Calculated properties

* MgZn₃O₄ (P3m1), +0.5% biaxial strain parallel to (0001): DFT-LDA calculated E_gap 1.42 eV; vs experiment: Mg0.25Zn0.75O (alloy, wurtzite, P63mc): band gap 3.8 eV (film, 300 K, optical absorption)
* MgSnO₂ (P2₁/m): r2SCAN+D3(BJ) minimum first-shell distance around Mg 1.979 Å, longest Mg bond length in the first coordination shell 2.003 Å
* PbAl₂HfO₆ (I4̄2m): BLYP (remark: doubtful: it includes the strain energy of another functional's geometry) formation energy per atom -2.61 eV atom⁻¹
* scandium orthoniobate (ScNbO₄) (P4̄m2): AM05 volume 10.5 Å³/atom